Y2HfN3 (yttrium hafnium nitride) (P-3m1, trigonal) by r2SCAN meta-GGA => shear modulus G 151 GPa, Young's modulus of elasticity 363 GPa
Ba8Sr7Ca8EuMo8O48 (P1, triclinic) by HSEsol (remark: the magnetic order is undecided) => largest atomic magnetic moment 6.75 Bohr magnetons, μ_0M_s 0.07 T
Ta-W compound TaW (Fd-3m, cubic) by r2SCAN meta-GGA => shear modulus G 75 GPa, Young's modulus of elasticity 205 GPa
Al7O2 (P-3m1) by r2SCAN+rVV10 => compression modulus 114 GPa
Zn3WN4 (zinc tungsten nitride) (P6_3mc, hexagonal) by HSE06 hybrid DFT => volume per atom 12.3 A^3/atom
Gd7Cu16MgO32 (gadolinium copper magnesium oxide) (P1, triclinic) by r2SCAN+U => compression modulus 163 GPa
Sc4TaC4Br (P6_3/mmc, hexagonal) by r2SCAN meta-GGA => compression modulus 144 GPa
Ca2MgPd13Si2 (I4mm), (001) surface by r2SCAN meta-GGA => surface energy per unit area 1.33 J/m2
CsCeZnS3 (cesium cerium zinc sulfide) (Cmcm, orthorhombic) by HSE06 hybrid DFT => calculated minimum direct band gap 3.38 eV, calculated SOC-corrected band gap 3.33 eV
LaCu3S3 (lanthanum copper sulfide) (R-3c, rhombohedral), (01-15) facet by r2SCAN+rVV10 => surface energy per unit area 0.71 J/m2
Mo2OS3 (R3m, rhombohedral) by r2SCAN meta-GGA => E_f -1.21 eV atom⁻¹
K-Pt-Cu compound K2Pt5Cu43 (P3, trigonal) by r2SCAN meta-GGA => theoretical density 8.95 g/cm^3, signed distance to the hull of all other phases (positive above) 28 meV per atom, cohesive energy 3.99 eV atom⁻¹, N(EF) 0.31 per eV per atom
Li4CaMg2Si2N6 (C2/m, monoclinic), (13-1) facet by r2SCAN meta-GGA => surface energy per unit area 1.10 J/m2
Cd5O2(PO4)2 (P21/c) by r2SCAN+rVV10 => net magnetization 0.00 μ_B/atom
CoGe2O6 (P4_2/mnm, tetragonal) by r2SCAN+U => volume per atom 9.1 A^3/atom
TiPt5Cu4 (Cmmm) by r2SCAN meta-GGA => compression modulus 215 GPa
TaO(AsO4) (Cmc21) by HSE06 hybrid DFT => calculated minimum direct band gap 4.96 eV, theoretical density 5.04 g/cm^3, signed distance to the hull of all other phases (positive above) -83 meV per atom
RbClO4 (P21/m) by a learned potential, on a structure that the potential relaxed and DFT didn't => MLIP-relaxed volume (no DFT relaxation) 16.04 A^3/atom [observed: RbClO4 (Pnma): volume = 16.82 Å³/atom (diffraction)]
SrPt3O6 (strontium platinum oxide) (Cmmm, orthorhombic), ion: O, by: vacancy, charge: 0, directions: 1 by r2SCAN (on a learned potential's structures, which DFT didn't relax again where its forces were small, with any size correction from that potential's own relaxations) => Em(V_O) for the lowest-barrier path in a neutral cell 2.51 eV
Cs2PbC14Bi6 (Pm, monoclinic) by r2SCAN+rVV10 => compression modulus 48 GPa
BiZn3O3F5 (P2_1/m, monoclinic) by r2SCAN meta-GGA => ε_elec from r2SCAN 3.89
BC18OF15 (P-1, triclinic) by HSE06 hybrid DFT => calculated energy band gap 4.17 eV
GeMo2O6 (P4_2/mnm, tetragonal), (211) facet by r2SCAN meta-GGA => surface energy per unit area 1.48 J/m2
NiAs-type PtSn (P6_3/mmc, hexagonal) by DFT (PBEsol) => volume per atom 20.0 A^3/atom [observed: volume = 19.78 Å³/atom (diffraction)]